Compound  Symmetry  Functional  Volume per atom [Å^3/atom]  measured
V4CrMo4  C2/m  SevenNet-l3i5 (machine-learned potential)  14.2  -
Cu$_2$La$_2$O$_2$SSe  P4mm, No. 99  hybrid DFT (HSE06)  17.6  -
orthorhombic TlO4Cl  Pnma  DFT (PBEsol)  16.7  volume 17.02 Å³/atom (diffraction)
Ca$_2$Sb$_2$O$_2$Se$_3$  C2/m, No. 12  DFT (r2SCAN)  22.1  -
Sr$_2$Ir$_3$Rh  R$\bar{3}$m, No. 166  OFR2  18.7  -
Sc$_2$RuZn$_2$  I4/mmm, No. 139  DFT (PBEsol)  16.5  -
K$_6$AsBi  P$\bar{6}$m2, No. 187  hybrid DFT (HSE06)  41.6  -
ScAl2Si  I-4m2  DFT (PBEsol)  16.2  -
BaO10  P4/mmm  r²SCAN+D3(BJ)  17.2  -
Ti2Ni  Cmcm  MEAM (force field)  15.1  Ti2Ni (Fd-3m): volume 15.11 Å³/atom (diffraction)
NiCuAl2  R3m  MACE-MPA-0 (machine-learned potential)  13.5  -
AgCo$_4$MnSe$_8$  F$\bar{4}$3m, No. 216  DFT (r2SCAN)  18.9  -
KCoCl$_3$  P6$_3$/mmc, No. 194  MACE-MPA-0 (machine-learned potential)  25.3  -
Ba$_8$Cu$_3$Au$_3$Zn$_2$  Fmm2, No. 42  PET-OMAD-S (machine-learned potential)  31.6  -
Sr$_3$CoC$_3$P$_2$N  Pm, No. 6  DFT (PBEsol)  19.9  -
Ge$_2$Si$_3$  C2/c, No. 15  DFT (r2SCAN)  21.1  -